{"formula": "Mo2TiWS8", "sg": "P-6m2", "xc": "DFT-r2SCAN", "calculated band gap [eV]": 0.00}
{"formula": "PtPdCoMn", "sg": "Pmm2", "xc": "DFT-r2SCAN", "remark": "not the ground state", "magnetic moment [μB/atom]": 1.70}
{"formula": "ordered Zr0.2Ti0.8N", "sg": "I4/m", "case": "+2% (001) biaxial strain, out-of-plane dimension fixed", "xc": "DFT-PBEsol", "density of states within about 0.2 eV of the Fermi level [states/eV per atom]": 0.440, "energy relative to the unstrained cell [meV/atom]": 16.48, "mean in-plane stress, positive in tension [GPa]": 12.78}
{"formula": "PbZrSr2O6", "sg": "P4/mmm", "xc": "SevenNet-l3i5 (machine-learned potential)", "bulk modulus [GPa]": 132}
{"formula": "ordered Mg2Si0.5Ge0.5", "sg": "R-3m", "case": "+1.6% (0001) biaxial strain", "xc": "DFT-PBE", "lowest optical phonon at the zone centre (negative if imaginary) [cm⁻¹]": 92.81}
{"formula": "CsCl-type RuNb", "xc": "DFT-PBEsol", "density of states within about 0.2 eV of the Fermi level [states/eV per atom]": 1.531, "mean Fermi velocity [10⁵ m/s]": 3.452}
{"formula": "ordered Ba0.5Ca0.5HfO3", "sg": "P4/mmm", "case": "lattice fixed to that of BaSrHf2O6", "xc": "DFT-PBE", "mean distance to the nearest neighbour [Å]": 2.248, "mean distance from the Ca site to its 12 nearest neighbours [Å]": 2.916}
{"formula": "Cu7InO4", "sg": "P2/m", "case": "+3% (100) biaxial strain, out-of-plane dimension fixed", "xc": "PBE+U", "hole mass (harmonic mean over directions) [m_e]": 1.016}
{"formula": "ordered Cs2Na0.5Li0.5SbCl6", "sg": "I4/mmm", "case": "-3% strain along the [001] axis, no transverse cell relaxation", "xc": "PET-OMat-S+D3(BJ) (machine-learned potential)", "energy relative to the unstrained cell [meV/atom]": 5.118, "uniaxial stress, positive in tension [GPa]": -1.899}
{"formula": "ordered Hf0.25Zr0.75O2", "sg": "R-3m", "xc": "DFT-PBE", "lattice constant a [Å]": 3.613, "lattice constant c [Å]": 35.41, "density [g/cm³]": 7.219, "mean distance to the nearest neighbour [Å]": 2.209, "shortest distance from Zr to its first shell of neighbours [Å]": 2.214, "longest distance from Zr to its first shell of neighbours [Å]": 2.219}
{"formula": "ordered Ge0.5Si2.5N4", "sg": "Pm", "case": "+2% (001) biaxial strain, out-of-plane dimension fixed", "xc": "MACE-MPA-0+D3(BJ) (machine-learned potential)", "energy relative to the unstrained cell [meV/atom]": 14.18, "mean in-plane stress, positive in tension [GPa]": 10.09}
{"formula": "Ru3O", "sg": "P-31c", "xc": "revTPSS", "density of states within about 0.4 eV of the Fermi level [states/eV per atom]": 0.763}
{"formula": "ordered Cd0.5Hg0.5Se", "sg": "P-4m2", "case": "-1.5% (001) biaxial strain", "xc": "Stillinger-Weber (force field)", "remark": "without LO-TO splitting", "highest zone-center phonon [cm-1]": 247}
{"formula": "Sc3Al2N5", "sg": "R-3m", "case": "+0.8% biaxial strain in the (0001) plane", "xc": "PET-OMat-S+D3(BJ) (machine-learned potential)", "energy relative to the unstrained cell [meV/atom]": 2.104, "mean in-plane stress, positive in tension [GPa]": 4.143}
{"formula": "Pb4SOSeTe", "sg": "Pm", "xc": "rVV10", "calculated band gap [eV]": 0.88}
{"formula": "T-La2CuO4", "sg": "I4/mmm", "case": "+3.6% biaxial strain in the (110) plane", "xc": "DFT-PBEsol", "volume [Å³/atom]": 13.7, "experiment": "unstrained La2CuO4 (Cmce): volume 13.58 Å³/atom (diffraction)"}